DFT results

AgCu4NiSn2 (space group Pm), +1.6% biaxial strain parallel to (010), zero out-of-plane strain; r²SCAN; mean nearest-neighbour distance 2.643 angstrom; minimum distance from Sn to its nearest neighbors 2.662 angstrom; maximum distance from Sn to its first-shell neighbors 3.052 angstrom
C15 NaAu2, biaxial ε_∥ = -0.5%, (001) plane; PBEsol; V/N 20.1 A^3/atom; vs observed: unstrained NaAu2 (Fd-3m): volume = 20.16 Å³/atom (diffraction)
Al2NP (space group R3m); PET-OMat-S (machine-learned potential); Voigt–Reuss–Hill shear modulus 60.83 GPa; aggregate Young's modulus Y (VRH) 154.1 GPa; C11 184.1 GPa; C12 52.78 GPa; C13 67.70 GPa; C33 265.8 GPa
Ge2ZrTiO6 (space group Pmm2); MACE-MPA-0 (machine-learned potential) (remark: doubtful: it relaxed to a cell whose proportions differ from the given one's by over 8%); wavenumber of the lowest-lying optical phonon at the Brillouin zone centre (negative if imaginary) -178.8 1/cm
Al6S7 (space group P21/m); PBE; V/N 18.6 A^3/atom
WNbTe4, sheet, +2% biaxial strain in its plane; PBEsol (remark: doubtful); elastic strain energy 9.559 meV per atom
β-silicon nitride (space group P6_3/m), biaxial ε_∥ = +1%, (0001) plane; PBEsol; calculated lowest direct bandgap 4.455 eV; vs observed: unstrained Si3N4 (cubic spinel, Fd-3m): band gap = 4.8 eV (powder, soft X-ray absorption and emission spectroscopy)
GeSSe, sheet; RPBE (remark: doubtful); ionization potential (IP) 5.68 eV